Computed values

LDA+SOC run on WN in I41md, no. 109 finished: cell volume per atom = 10 Å³ per atom [measured: WN (P-6m2): volume 10.23 Å³/atom (diffraction)]
PET-OMat-S (machine-learned potential) run on MnCo2Pt8 in C2/m, no. 12, -1% biaxial strain in the (100) plane finished: cell volume per atom = 15 Å³ per atom
MACE-MPA-0 (machine-learned potential) run on Ta5Fe in P4/mmm, no. 123 finished: cell volume per atom = 17 Å³ per atom
DFT-PBEsol run on BiO2 in C2/c, no. 15, +2% biaxial strain in the (001) plane finished: cell volume per atom = 14 Å³ per atom [measured: unstrained BiO2 (C2/c): volume 13.98 Å³/atom (diffraction)]
DFT-r2SCAN run on ZnGa3 in P4/mmm, no. 123, +1.5% uniaxial strain along [110] finished: cell volume per atom = 17 Å³ per atom
rev-vdW-DF2 run on AgGaP2Se6 in P-31c, -0.5% biaxial strain in the (0001) plane finished: cell volume per atom = 23 Å³ per atom [measured: unstrained AgGaP2Se6 (P-31c): volume 23.44 Å³/atom (diffraction)]
DFT-r2SCAN run on Co2Cu3Fe3 in Pm, no. 6 finished: cell volume per atom = 12 Å³ per atom
DFT-PBEsol run on MgBeCd4Se6 in P3m1, no. 156 finished: cell volume per atom = 26 Å³ per atom